compound & symmetry & system & theory & remark & result & experiment \\
\hline
4H-ZnS & P6$_{3}$mc & +1.2% biaxial strain parallel to (0001) & PBE & - & calculated direct band gap 1.956 eV & unstrained ZnS (4H, P63mc): band gap = 3.85 eV \\
Sn$_{2}$GeSe$_{3}$ & P$\bar{3}$m1 & - & PBE & - & formation energy from the elements -0.35 eV atom⁻¹ & - \\
4H-SiC & - & (0001) plane strained biaxially by -4.5%, remaining dimensions unchanged & PBEsol & - & calculated direct band gap 3.011 eV & unstrained SiC (3C, F-43m): smallest direct gap = 6.0 eV (298 K) \\
Ni$_{2}$La$_{3}$B$_{2}$N$_{3}$ & I4/mmm & -1.2% biaxial strain parallel to (001) & r2SCAN & - & a 3.712 Å; c-axis lattice parameter 20.11 Å; crystal density 7.164 g/cm3; mean NN distance 2.046 Å; minimum first-shell coordination distance d$_{min}$ of La 2.559 Å; d$_{max}$ from La to its first coordination shell 2.626 Å & unstrained Ni2La3B2N3 (I4/mmm): a = 3.73, c = 20.67 Å (diffraction); unstrained Ni2La3B2N3 (tetragonal, I4/mmm): density = 6.942 g/cm³ (calculated from X-ray cell) \\
NiAs-type MoN & P6$_{3}$/mmc & sheared by +4.5% between the [0001] and [11$\bar{2}$0] axes & PBEsol & - & calculated electronic band gap 0.00 eV & unstrained MoN (P63mc): band gap = 0 eV (a metal, no gap) \\
LiRbSe & F$\bar{4}$3m & - & PBE0 & - & calculated direct band gap 3.607 eV & - \\
Au & Fm-3m & - & PBE & - & K$_{0}$ 141 GPa & bulk modulus = 166 GPa (298 K) \\
Al$_{2}$GaInN$_{4}$ & I$\bar{4}$2m & - & PBE & - & atomic volume 12.1 Å³/atom & - \\
tetragonal TiPbO$_{3}$ & - & at 7.5 GPa & PBEsol & - & dilatation ΔV/V -6.746 % & - \\
Y2Mn2O7 & Fd-3m & - & PBE+U & - & maximum spin magnetic moment on a single atom 3.100 Bohr magnetons & - \\
PdCoFe$_{2}$ & P4/mmm & - & r2SCAN & - & net spin moment 1.98 μB per atom & - \\
TaZrHf$_{2}$O$_{8}$ & Amm2 & - & PBE & doubtful: the average over energy may be far from the value at the Fermi level itself, and can even change the other way & density of states within about 0.4 eV of the Fermi energy 0.326 states/eV per atom & - \\